Computed values

theta-alumina, (001) surface plane, 5.5 Å thick layer; DFT-PBE; γ_surf: 0.93 J/m2; vs measured: Al2O3 (phase not stated): mean surface energy 0.9 J/m²
Y₅Pb₃ [No. 193], neutral interstitial hydrogen, cell size N_atoms = 32; DFT-r2SCAN; max. displacement of host atoms: 0.028 Å
rock-salt RbCl [Fm-3m], (001) surface, 16.4 Å film; PET-OMAD-S (machine-learned potential); γ_surf: 0.11 J/m2
Mg₃ZnO₄ [No. 166], (11-20) surface plane, 7.5 Å thick layer; PET-OMAD-S+D3(BJ) (machine-learned potential); γ_surf: 2.65 J/m2
NiPt3Ge2Si2 [Pm]; DFT-PBE; average distance from Ni to its 10 nearest neighbors: 2.630 Å; average distance from Pt to its 10 nearest neighbors: 2.717 Å
In₄Sb₃P [No. 215]; DFT-PBE; atomic volume: 33.8 Å3/atom
TaW₂NbC₃ [No. 8]; DFT-PBE; DOS near E_F (about ±0.4 eV): 0.392 states/eV per atom; formation energy referenced to the R3m phases of Ta₃NbC₃ and W₃NbC₃: 9.968 meV/atom
SnPbSeTe [No. 129], (100) surface plane, 4.4 Å thick layer; DFT-HSE06; ionization potential: 4.94 eV
Sc₃InGa₂N₆ [No. 156]; DFT-PBEsol; harmonic mean of the directional hole effective masses: 0.644 m_e; G_H: 56.44 GPa; Young's modulus E in the Hill approximation: 150.7 GPa; elastic modulus C11: 238.9 GPa; elastic modulus C12: 117.8 GPa; elastic modulus C13: 120.0 GPa
monoclinic Ga2S3 [Cc], (010) surface, 9.6 Å film; DFT-PBE; calculated minimum vertical band gap: 2.067 eV; vs measured: bulk Ga2S3 (monoclinic, Cc): band gap 3.05 eV (single crystal, 300 K, thermoreflectance)
gadolinium nitride (GdN) [No. 225], (110) surface plane, 5.2 Å thick layer; DFT-PBEsol; ⟨d_NN⟩: 2.373 Å; distance between the top and bottom atomic planes of the slab: 3.317 Å; closest atom–atom distance: 2.341 Å
Li6VBr8 [I4/mmm], Te substituting for Br (6-fold site), 1 in 16; SCAN; total spin magnetic moment of the cell: 4.998 Bohr magnetons; maximum local spin moment: 2.431 Bohr magnetons
BiSbTe₃ [No. 8], ultrathin sheet, 1 ML; PBE+D3(BJ); E_vac − E_CBM: 4.26 eV
InAlSb2 [P3m1], neutral In vacancy (site 1 of 3), 36-atom cell, from the pure elements; DFT-PBEsol (remark: doubtful); ΔE_f: 1.88 eV
FeSi-type ZrSb, (001) surface plane, 5.6 Å thick layer; DFT-PBEsol; ⟨d_NN⟩: 2.940 Å; distance between the top and bottom atomic planes of the slab: 3.833 Å; closest atom–atom distance: 2.940 Å
CrAlB₃ [No. 8], (010) surface plane, 8.8 Å thick layer; DFT-r2SCAN (remark: doubtful: it includes the strain energy of another functional's geometry); γ_surf: 2.52 J/m2
Ga₆As₃PN₂ [No. 1]; DFT (LDA); ΔE_f: -0.44 eV/atom
Mn₂ZrTiO₆ [No. 146]; BLYP; maximum local spin moment: 4.391 Bohr magnetons
SnGeBi₂Sb₂Te₈ [No. 8]; PBE+D3(BJ); ΔE_f: -0.17 eV/atom
ZrSnN₂Cl₂ [No. 12], ultrathin sheet, 1 ML; optB88-vdW; ionization potential: 7.33 eV
indium antimonide (InSb) [No. 205], (001) surface plane, 4.0 Å thick layer; DFT-PBE; ionization potential: 5.08 eV; vs measured: InSb (F-43m): ionisation energy 4.8 eV (photoemission threshold)
InAl2P3 [Pmm2]; DFT-r2SCAN; calculated largest E_g near the Fermi energy: 1.794 eV; calculated E_LUMO − E_HOMO: 1.794 eV
NaTiO₂ [No. 160], neutral titanium vacancy, 28-atom supercell, referenced to the pure elements; DFT-PBEsol; ΔE_f: 1.44 eV
VSn2S3Se3 [Cm]; PBE+D3(BJ); a-axis length: 13.03 Å; lattice parameter b: 3.621 Å; c: 8.592 Å; mass density: 5.197 g/cm^3; ⟨d_NN⟩: 2.518 Å; angle between the a and c axes of the conventional cell: 101.6 degrees